{"compound": "Pd3In2Sn3", "space_group": "R-3m", "method": "PBEsol", "atomic volume [A^3/atom]": 20}
{"compound": "PdCo2AsTe", "space_group": "P21/m", "method": "SG4", "atomic volume [A^3/atom]": 16}
{"compound": "Ni2RuAl4", "space_group": "R3m", "method": "MACE-MPA-0 (machine-learned potential)", "atomic volume [A^3/atom]": 14}
{"compound": "UIrSi2", "space_group": "Immm", "method": "LDA", "atomic volume [A^3/atom]": 17}
{"compound": "zircon-type LuVO4", "space_group": "I41/amd", "system": "-1% uniaxial strain along [110]", "method": "PBEsol", "atomic volume [A^3/atom]": 13, "experiment": "unstrained LuVO4 (I41/amd): volume 12.80 Å³/atom (298 K, diffraction)"}
{"compound": "C4H4O2", "space_group": "P21", "system": "at 1 GPa", "method": "HSE06+D3", "atomic volume [A^3/atom]": 9, "experiment": "C4H4O2 (P21) at ambient pressure: volume 10.77 Å³/atom (262 K, diffraction)"}
{"compound": "VWO5", "space_group": "C2/c", "method": "SevenNet-0 (machine-learned potential)", "atomic volume [A^3/atom]": 15}
{"compound": "Ag5Pd3", "space_group": "P2/m", "method": "r²SCAN", "atomic volume [A^3/atom]": 16}